Simulation summary

[r2SCAN] Y2ScB4N (space group P63/mmc): volume = 11.9 Å³/atom
[r2SCAN] Lu3NiC4 (space group Immm): volume = 12.4 Å³/atom
[r2SCAN] Fe2CoRhIr2 (space group P-3m1): volume = 13.4 Å³/atom
[PBE] Rb2HfTe3 (space group Cmc21): volume = 43.8 Å³/atom
[r2SCAN+rVV10] Sr2EuBiO6 (space group R-3): volume = 15.2 Å³/atom
[r2SCAN] Ce2W9O27 (space group R-3): volume = 13.4 Å³/atom
[r2SCAN] CsCl-type NiIn: volume = 15.1 Å³/atom
[r2SCAN] TlInTe2 (space group I-4m2): volume = 35.7 Å³/atom; vs expt.: TlInTe2 (I4/mcm): volume = 32.38 Å³/atom (diffraction)
[r2SCAN] LiOsB (space group Fddd): volume = 12.2 Å³/atom
[PBE] K3Fe2O3(PO4) (space group Cm): volume = 17.2 Å³/atom
[r2SCAN] Ca2Zr3O8 (space group Pm): volume = 13.0 Å³/atom
[r2SCAN+D3] Na2LiVO4 (space group I-42m): volume = 12.9 Å³/atom
[r2SCAN] Tc3Al (space group P4/mmm): volume = 14.1 Å³/atom
[PBE] La2YbO4 (space group R-3m): volume = 16.3 Å³/atom
[r2SCAN+U] TlCoF6 (space group P-1): volume = 13.5 Å³/atom
[r2SCAN] Cs7KPdP (space group Pm): volume = 85.7 Å³/atom